Computed values

We ran DFT (PBEsol) on Co2NiCu2Al5 (P4mm) (+0.75% biaxial strain in the (001) plane) and found that its V/N is 12 Å^3/atom.

We ran rev-vdW-DF2 on Sn4Si4C5Ge3 (P3m1) (at 3 GPa) and found that its V/N is 17 Å^3/atom.

We ran DFT (PBEsol) on orthorhombic Ti₂PbSrO₆ (Pmm2) (-2.25% biaxial strain in the (010) plane) and found that its V/N is 12 Å^3/atom.

When rhombohedral AlInZn₃O₆ (R3m) (-1% biaxial strain in the (0001) plane) is calculated with PET-OMAD-S (machine-learned potential), the V/N is 11 Å^3/atom.

When hexagonal Al₂Zn₂O₅ (P6₃/mmc) (at 8 GPa) is calculated with rigid-ion Morse (force field), the V/N is 10 Å^3/atom.

Experimentally, Pb3La (Pm-3m) has a volume of 29.52 Å³/atom (diffraction). When cubic Pb₃La (Pm3̄m) is calculated with DFT (PBE), the V/N is 31 Å^3/atom.

We ran CHGNet 0.3.0 (machine-learned potential) on HfZr3S8 (R-3m) and found that its V/N is 20 Å^3/atom.

We ran MACE-MPA-0+D3(BJ) (machine-learned potential) on tetragonal ordered Ga₀.₂₅Al₀.₇₅N (P4̄m2) (at 5 GPa) and found that its V/N is 10 Å^3/atom.

We ran PET-OMat-S (machine-learned potential) on trigonal AlGaScN₃ (P3m1) and found that its V/N is 12 Å^3/atom.

We ran PW91 on orthorhombic ordered Si₀.₅Sn₀.₅ (Imm2) and found that its V/N is 28 Å^3/atom.

We ran DFT (LDA) on cubic Al₄P₃N (P4̄3m) and found that its V/N is 17 Å^3/atom.

We ran rev-vdW-DF2 on trigonal WMoSSe₃ (P3m1) and found that its V/N is 20 Å^3/atom.

We ran DFT (PBEsol) on monoclinic Pb₄SSeTe₂ (C2/m) and found that its V/N is 30 Å^3/atom.

We ran DFT (PBEsol) on trigonal ordered GaAs₀.₅Sb₀.₅ (P3m1) and found that its V/N is 26 Å^3/atom.

We ran DFT (PBEsol) on trigonal VZrHfN₃ (P3m1) (-2.4% biaxial strain in the (0001) plane) (remark: doubtful) and found that its V/N is 10 Å^3/atom.

When tetragonal LiHf₂ (I4/mmm) is calculated with DFT (LDA), the V/N is 19 Å^3/atom.